Simulation summary

With PBEsol, we obtain for Ti2NbTe4 (space group C2/m) an electronic density of states near the Fermi level (within about 0.2 eV) of 0.836 states/eV per atom, a spin polarization P close to the Fermi level of 5.39 % and a maximum atom-resolved spin moment of 0.267 μB. Calculations on Ta<sub>5</sub>Ti<sub>3</sub> (space group #123) with r²SCAN yield an electronic density of states near the Fermi level (within about 0.2 eV) of 1.807 states/eV per atom. With PBEsol, we obtain for C<sub>2</sub>GaNb<sub>4</sub> (space group #166) a volume of 14.1 A^3/atom. Calculations on Ta2V3N5 (space group P-6m2) with SevenNet-l3i5 (machine-learned potential) yield an elastic modulus C<sub>44</sub> of 10.08 GPa and a Poisson's ratio (Voigt–Reuss–Hill average) of 0.416. With MACE-MPA-0 (machine-learned potential), we obtain for AlCo<sub>4</sub>GeTi<sub>2</sub> (space group #123) a volume of 12.3 A^3/atom. Calculations on spinel GeNi<sub>2</sub>O<sub>4</sub> (P = 2.5 GPa) with DD-r²SCANH yield a magnetic moment of 0.57 μ_B/atom. With r²SCAN, we obtain for SrAg2S2 (space group I4/mmm) a volume of 21.5 A^3/atom. With PBEsol, we obtain for Cr<sub>2</sub>HfRu<sub>2</sub>Ti<sub>2</sub>Zr (space group #115) an elastic modulus C<sub>13</sub> of 107.5 GPa, an elastic modulus C<sub>33</sub> of 300.8 GPa, an elastic modulus C<sub>44</sub> of 61.79 GPa, a maximum atom-resolved spin moment of 1.545 μB, a Poisson's ratio (Voigt–Reuss–Hill average) of 0.313 and a longitudinal acoustic velocity (polycrystalline average) of 5.439 km s⁻¹. With r²SCAN, we obtain for Co<sub>3</sub>Pd (space group #194) (spin-unpolarized) a volume of 11.3 A^3/atom. Calculations on CuNi<sub>2</sub>Sn (space group #123) with r²SCAN yield an electronic density of states near the Fermi level (within about 0.2 eV) of 0.514 states/eV per atom, an average electron speed at the Fermi level of 4.934 10⁵ m/s, a G<sub>Hill</sub> of 65.78 GPa, a Hill-averaged Young's modulus of 174.4 GPa, an elastic modulus C<sub>11</sub> of 234.8 GPa and an elastic modulus C<sub>12</sub> of 121.1 GPa. With MACE-MPA-0 (machine-learned potential), we obtain for VW (space group #65) a formation energy of -0.08 eV/atom. Calculations on HgMgTe<sub>3</sub>Zn (space group #44) (+1.8% shear, axes [010] and [001]) with TPSS yield a CBM effective mass of 0.08 m_0. With PET-MAD-S 1.6 (machine-learned potential), we obtain for TiPd2Ag4 (space group C2/m) (remark: without LO-TO splitting) a top zone-centre optical mode of 220 1/cm. With r²SCAN, we obtain for FeSbSc (space group #186) (antiferromagnetic order between adjacent (0001) planes) (remark: doubtful: it includes the strain energy of another functional's geometry) a ΔE relative to the FM-initialized calculation of 268.4 meV per Fe atom. Calculations on Mg2VTaN4 (space group P2/m) with SevenNet-0 (machine-learned potential) yield an elastic Debye temperature θ<sub>D</sub> of 474.2 K. With PBEsol, we obtain for BiHgP (space group #160) a bulk modulus B of 27 GPa. With AM05, we obtain for HKNaP (space group #156) (-1.5% uniaxial deformation along [11-20]) a harmonic average of the effective mass of holes over crystal directions of 1.015 m_0, a strain energy per atom of 0.568 meV per atom and a σ (uniaxial, tension positive) of -0.534 GPa. With PBEsol, we obtain for Ca<sub>2</sub>CuFeO<sub>3</sub>Se (space group #129) a volume of 13.7 A^3/atom. Calculations on beta-InSe (+2.25% shear, axes [11-20] and [1-100]) with HSE06+D3 yield a calculated bandgap of 1.27 eV. Experiment gives unstrained InSe (P63/mmc) a band gap of 1.34 eV (12 K, photoluminescence). Calculations on BaCaSeTe (space group #10) (Pm atomic arrangement with 67% mixed pairs) with PBEsol yield a volume of 33.3 A^3/atom. Calculations on W3GaC2 (space group P63/mmc) (at 8 GPa) with AM05 yield an electronic density of states near the Fermi level (within about 0.4 eV) of 0.584 states/eV per atom. With r²SCAN, we obtain for CGaMo<sub>2</sub> MAX phase (-0.75% uniaxial deformation along [11-20]) an electronic density of states near the Fermi level (within about 0.2 eV) of 0.534 states/eV per atom, a strain energy per atom of 0.434 meV per atom and a σ (uniaxial, tension positive) of -1.465 GPa. With LDA, we obtain for Al<sub>2</sub>MnV (space group #123) an electronic density of states near the Fermi level (within about 0.2 eV) of 0.666 states/eV per atom, a spin polarization P close to the Fermi level of -14.13 %, a G<sub>Hill</sub> of 79.66 GPa, a Hill-averaged Young's modulus of 205.0 GPa, an elastic modulus C<sub>11</sub> of 317.8 GPa and an elastic modulus C<sub>12</sub> of 58.55 GPa. With HSE06, we obtain for Cu<sub>3</sub>NiPd (space group #15) (remark: doubtful: it includes the strain energy of another functional's geometry) a formation energy of -0.01 eV/atom.